DFT results

Q: What does PBE+D3(BJ) give for trigonal MoS$_{3}$SeTa (P3m1) ((0001) biaxial strain, ε = +2%)?
A: The out-of-plane strain ε$_{⊥}$ for the (0001) orientation is -0.591 %.

Q: What does DFT-PBEsol give for rhombohedral H$_{2}$HfO$_{6}$W (R-3)?
A: The calculated electronic band gap is 2.11 eV.

Task: estimate the DFT-PBE result for Ba2ZrPbO6 (P4/mmm) (+0.5% biaxial strain in the (110) plane).
Answer: electron effective mass 0.29 m0

Q: What does DFT-PBE give for cubic FeNi (Pm-3m) (at 7.5 GPa)?
A: The average volume per atom is 11.2 Å^3/atom.
When FeNi (P4/mmm) at ambient pressure is measured, the volume is 11.49 Å³/atom (diffraction).

Q: What does DFT-PBE give for BaSrZrNbO6 (F-43m) (remark: doubtful: it includes the strain energy of another functional's geometry)?
A: The E$_{f}$ is -3.01 eV/atom.

Q: What does DFT-PBE give for orthorhombic MoO$_{6}$Se (Cmmm)?
A: The average volume per atom is 13.6 Å^3/atom.

Q: What does DFT-PBEsol give for orthorhombic LaN$_{2}$OTa (Fmmm) (-1% axial strain in the [010] direction)?
A: The strain energy is 1.373 meV/atom and the stress along the uniaxial loading direction (positive for tension) is -3.274 GPa.

Task: estimate the DFT (LDA) result for ZnSnO2 (Imma) (remark: doubtful: it includes the strain energy of another functional's geometry).
Answer: E$_{f}$ -1.40 eV/atom

Q: What does DFT-PBEsol give for monoclinic ordered CGe$_{1.5}$Si$_{1.5}$ (Cm)?
A: The average nearest-neighbor distance at the 4-coordinate C site is 1.908 angstrom.

Q: What does DFT (LDA) give for rhombohedral CdK$_{4}$P$_{2}$ (R-3m) (+1% axial strain in the [0001] direction) (remark: without LO-TO splitting)?
A: The maximum zone-center phonon frequency (no LO-TO splitting) is 350 cm^-1.
In experiments on unstrained CdK4P2 (R-3m), the highest zone-centre phonon is 355 cm⁻¹ (powder, far-infrared absorption).

Task: estimate the DFT-PBEsol result for alpha-AlC$_{2}$Ti$_{3}$ ((0001) biaxial strain, ε = +0.5%).
Answer: cell length a 3.067 angstrom, c 18.46 angstrom, theoretical density 4.298 g/cm3, mean nearest-neighbor separation 2.221 angstrom, minimum first-shell coordination distance d$_{min}$ of C 2.065 angstrom and longest C–X distance (X = first-shell neighbor) 2.184 angstrom
In the lab, unstrained AlC2Ti3 (312 MAX phase, P63/mmc) shows a density of 4.2 g/cm³. In the lab, unstrained AlC2Ti3 (P63/mmc) shows a = 3.084, c = 18.63 Å (powder, Powder XRD).

Task: estimate the revPBE+U result for trigonal ordered Mg$_{0.25}$Cd$_{0.5}$Zn$_{0.25}$O (P3m1).
Answer: average volume per atom 14.7 Å^3/atom

Q: What does PET-OMat-S+D3(BJ) (machine-learned potential) give for α-O$_{5}$V$_{2}$ (at 1 GPa)?
A: The average volume per atom is 12.7 Å^3/atom.
In the lab, O5V2 (Pmmn) at ambient pressure shows a volume of 12.80 Å³/atom (292 K, diffraction).

Task: estimate the MACE-MPA-0 (machine-learned potential) result for rhombohedral Al$_{2}$LaO$_{6}$Sc (R32).
Answer: E$_{f}$ -3.35 eV/atom

Task: estimate the DFT (LDA) result for a sheet of TaSnS4.
Answer: electronic DOS in a window of about ±0.2 eV centered on the Fermi energy 0.412 states/eV per atom

Task: estimate the DFT-PBEsol result for triclinic BO$_{4}$P (P1).
Answer: average volume per atom 10.0 Å^3/atom
In the lab, BO4P (P3121) shows a volume of 9.48 Å³/atom (diffraction).